Simulation summary

Q: What does PBEsol give for nickel(II) metavanadate (P$\bar{1}$) (+2% strain along the [001] axis, no transverse cell relaxation)?
A: The calculated VBM–CBM gap is 0.61 eV.

Q: What does HSE06@PBE give for LaSrRbTeO$_{6}$ (F$\bar{4}$3m) (-1.6% (111) biaxial strain) (remark: doubtful: the cells may differ in a second way, such as a distortion that only some of them made, so their differences needn't come from the stated change)?
A: The calculated VBM–CBM gap is 4.81 eV.

Task: estimate the PBEsol result for CdZn3S2Se2 (Cmm2) (+2.4% biaxial strain in the (100) plane, other dimensions held).
Answer: calculated VBM–CBM gap 0.97 eV

Q: What does HSE06 give for a sheet of Sn2S2SeTe (remark: doubtful: the cells may differ in a second way, such as a distortion that only some of them made, so their differences needn't come from the stated change)?
A: The calculated VBM–CBM gap is 0.00 eV.

Task: estimate the HSE06 result for ordered Hf$_{0.25}$Ti$_{0.75}$O$_{2}$ (C2/m).
Answer: calculated VBM–CBM gap 3.49 eV

Task: estimate the PBE0@PBE result for SnAl$_{2}$PbO$_{6}$ (R3).
Answer: calculated VBM–CBM gap 3.18 eV

Q: What does LDA give for VNbHf$_{2}$Si$_{4}$ (Pmmm) (at the lattice parameters of Ti$_{2}$NbVSi$_{4}$)?
A: The calculated VBM–CBM gap is 0.00 eV.

Q: What does PBE+D3(BJ) give for ordered In$_{0.25}$Ga$_{0.75}$Se (P3m1) (uniaxial strain ∥ [11$\bar{2}$0]: +1.2%)?
A: The calculated VBM–CBM gap is 0.46 eV.

Q: What does r2SCAN+rVV10 give for BiTaSc$_{2}$O$_{8}$ (I$\bar{4}$) (at the lattice parameters of Sc$_{2}$TaNbO$_{8}$)?
A: The calculated VBM–CBM gap is 2.16 eV.

Task: estimate the PBE+U result for VTaK$_{2}$O$_{6}$ (Fm$\bar{3}$m).
Answer: calculated VBM–CBM gap 0.76 eV

Q: What does r2SCAN+rVV10 give for chromous bromide (P$\bar{3}$m1) (pressurized to 3 GPa)?
A: The calculated VBM–CBM gap is 0.00 eV.

Q: What does r2SCAN0 give for indium(II) sulfide (C2/m) (+1% (001) biaxial strain)?
A: The calculated VBM–CBM gap is 2.12 eV.
Experimentally, unstrained InS (orthorhombic, Pnnm) has a band gap of 2.11 eV (single crystal, 10 K, optical absorption).

Q: What does PBEsol give for Sc5AlN6 (P-6m2)?
A: The calculated VBM–CBM gap is 0.70 eV.

Q: What does r2SCAN+D3(BJ) give for Bi8Te9 (R-3m) (+1% biaxial strain in the (0001) plane)?
A: The calculated VBM–CBM gap is 0.00 eV.

Task: estimate the PBEsol result for CaTaFe4 (F-43m) (+2% biaxial strain in the (001) plane).
Answer: calculated VBM–CBM gap 0.00 eV

Q: What does GW (G0W0 from PBE) give for yttrium monoaluminate (R$\bar{3}$c)?
A: The calculated VBM–CBM gap is 7.15 eV.